skippenite (Bi2Se2Te), two-dimensional crystal, number of layers: 3; LDA; conduction-band effective mass: 0.08 m_e
CSi3 in P3; r2SCAN; theoretical band gap: 0.53 eV
rock-salt scandium(III) nitride (001) in Fm-3m, 6.8 Å slab; PBE; E_vac − E_VBM: 3.50 eV
ScAlN2 in P3m1, Cd substituting for Al, 16.7% Cd; PBE; net spin magnetization integrated over the cell: 0.962 Bohr magnetons; maximum local spin moment: 0.191 Bohr magnetons
SSe7W4 in Cm, two-dimensional crystal, number of layers: 2; r²SCAN+D3(BJ); average nearest-neighbour interatomic distance: 2.487 Å; distance between the outermost atomic planes: 9.921 Å; mean interlayer d-spacing: 6.544 Å
AlGaIn3P5 (010) in Imm2, 8.1 Å slab; PBEsol; E_vac − E_VBM: 5.27 eV
cubic Laves phase HfW2, Va_{Hf}×, 24-site supercell; PBEsol; average outward displacement of the defect's nearest neighbors: -0.003 Å; displacement d_max of the most displaced host atom: 0.005 Å
Ge7Sn in Amm2, Va_{Sn}×, 32-site supercell; r2SCAN; electronic density of states near the Fermi level (within about 0.4 eV): 0.165 states/eV per atom
In2AlP2As in P3m1, (11-20) surface, 4.2 Å film; PW91; E_vac − E_VBM: 5.45 eV
MgAl2O4 spinel in Fd-3m, neutral Mg vacancy, 28-atom cell; LDA; average outward displacement of the defect's nearest neighbors: 0.091 Å; displacement d_max of the most displaced host atom: 0.097 Å
GeSn in R-3m, Sn_{Ge}×, Sn-rich environment, 28 atoms per supercell; SCAN (remark: doubtful: it includes the strain energy of another functional's geometry); defect formation energy: 0.02 eV
N2NbTa (11-20) in P-6m2, 6.0 Å slab; PBE; electronic density of states near the Fermi level (within about 0.2 eV): 0.591 states/eV per atom
NaSnP in P63mc, Bi substituting for Sn, 1 in 8; PW91; theoretical maximum gap around the Fermi energy: 0.311 eV; theoretical gap between the highest occupied and lowest unoccupied levels: 0.000 eV; vs experiment: undoped NaSnP (P63mc): band gap 0.95 eV (powder, diffuse reflectance)
Ir2NiRuSi8 in Pmmm; r2SCAN; formation energy per atom: -0.43 eV atom⁻¹
MgO2Zn (11-20) in P3m1, 9.9 Å slab; r²SCAN+rVV10; E_vac − E_CBM: 3.53 eV
α-moly disilicide (001), 7.9 Å slab; PBE; work function Φ: 4.47 eV; vs experiment: MoSi2 (I4/mmm): work function 4.73 eV